Simulation summary

We ran r2SCAN+rVV10 on TlTa2O4F3 in I4/mcm and found that its net spin moment is 0.00 μ_B/atom.
When Na2HgCl4 in Imma is calculated with DFT (r2SCAN), the bulk modulus B is 20 GPa.
When rutile hafnium dioxide is calculated with r2SCAN+rVV10, the volume is 12.5 Å³/atom. In experiments on HfO2 (P21/c), the volume is 11.53 Å³/atom (diffraction).
When ferrous titanate in P1 is calculated with r2SCAN+U+rVV10, the largest atom-resolved magnetic moment is 3.40 μ_B, the μ_0M_s is 0.66 T and the energetic preference for ferromagnetism over the lowest-lying alternative ordering is -14 meV per magnetic atom. As measured, FeTiO3 (R-3) has an ordered moment of 4 μB (for Fe, approximate, neutron diffraction).
When WMnFeB2 in Imm2 is calculated with DFT (r2SCAN), the largest atom-resolved magnetic moment is 2.55 μ_B, the μ_0M_s is 0.00 T, the magnitude of the spin polarization at the Fermi level is 0.0 % and the energetic preference for ferromagnetism over the lowest-lying alternative ordering is -89 meV per magnetic atom.
When Mg3SiS4Br2 in Pnma is calculated with DFT (r2SCAN), the enthalpy of formation is -1.43 eV/atom.
When GdPd2Sb in Fm-3m is calculated with DFT (r2SCAN), the volume is 19.7 Å³/atom.
We ran DFT (r2SCAN) on AcBeSi in P63/mmc and found that its enthalpy of formation is -0.50 eV/atom.
We ran DFT (r2SCAN) on Na11Mn8(AsO4)As8 in P2 and found that its largest atom-resolved magnetic moment is 3.95 μ_B, its μ_0M_s is 0.00 T and its energetic preference for ferromagnetism over the lowest-lying alternative ordering is -465 meV per magnetic atom.
When Y2ScSi2 in P4/mbm is calculated with DFT (r2SCAN), the largest atom-resolved magnetic moment is 0.18 μ_B, the μ_0M_s is 0.06 T, the magnitude of the spin polarization at the Fermi level is 14 % and the energetic preference for ferromagnetism over the lowest-lying alternative ordering is 16 meV per magnetic atom.
When Cd3Mn2O5 in R-3m is calculated with r2SCAN+U, the largest atom-resolved magnetic moment is 4.29 μ_B, the μ_0M_s is 0.00 T, the magnitude of the spin polarization at the Fermi level is 0.0 % and the energetic preference for ferromagnetism over the lowest-lying alternative ordering is -9 meV per magnetic atom.
When CsAgHfTe3 in P21/m is calculated with r2SCAN+rVV10, the crystallographic density Dx is 6.59 g/cc and the cohesive energy per atom is 3.96 eV/atom.
When Tl4GeTe4 in P-421c is calculated with r2SCAN+rVV10, the enthalpy of formation is -0.23 eV/atom.
When Ta5PtB4 in Pmmn is calculated with DFT-PBE, the volume is 12.5 Å³/atom.
When RbPt2S3 in R-3m is calculated with DFT-PBE, the computed direct band gap is 1.26 eV.
We ran DFT (r2SCAN) on Gd4Ag15ZnIn4 in R3m and found that its enthalpy of formation is -0.24 eV/atom.
When chalcopyrite CuBS2 is calculated with HSE06, on the structure from r2SCAN, the electronic contribution to the relative permittivity at the HSE06 level is 6.88.
We ran r2SCANh on Cs2Hf4O9 in P21/m and found that its enthalpy of formation is -3.36 eV/atom.
When silver gallium telluride in P41212 is calculated with DFT (r2SCAN), the enthalpy of formation is -0.28 eV/atom. Measurements on AgGaTe2 (I-42d) find a formation enthalpy of -140.2 kJ/mol.
When SrPdS2 in Cmcm is calculated with hybrid DFT (HSE06), the computed direct band gap is 1.44 eV.
We ran DFT (r2SCAN) on nickel carbodiimide in R-3m and found that its volume is 9.8 Å³/atom. In the lab, NiCN2 (P63/mmc) shows a volume of 9.98 Å³/atom (293 K, diffraction).
When Co4OBr6 in F-43m is calculated with r2SCAN+U, the largest atom-resolved magnetic moment is 2.48 μ_B, the μ_0M_s is 0.00 T and the energetic preference for ferromagnetism over the lowest-lying alternative ordering is -36.1 meV per magnetic atom.
We ran DFT (r2SCAN) on Cs2AgZrF8 in P4/m and found that its volume is 19.2 Å³/atom.
When MoPO4 in Cmcm is calculated with DFT (r2SCAN), the computed direct band gap is 1.97 eV.
We ran DFT (r2SCAN) on MnCoIrSb in F-43m and found that its volume is 14.9 Å³/atom.
When cubic zirconium mononitride is calculated with hybrid DFT (HSE06), the net spin moment is 0.00 μ_B/atom.
When BaNiMn2O6 in C2/m is calculated with DFT-PBE, the computed energy band gap is 0.98 eV.
When Co5O8 in F-43m is calculated with DFT-PBE, the enthalpy of formation is -0.98 eV/atom.
When Li2CuVO4 in Pmn21 is calculated with DD-r2SCANH with spin-orbit coupling, the DD-r2SCANH minimum direct gap minus fundamental gap is 0.10 eV.
We ran r2SCAN+U on cobalt tetrafluoride in Cmce and found that its crystallographic density Dx is 3.67 g/cc.
We ran DFT (r2SCAN) on PtSiSb in Pbca and found that its enthalpy of formation is -0.52 eV/atom.
We ran hybrid DFT (HSE06) on SrAlSnH in P63mc and found that its computed energy band gap is 0.64 eV.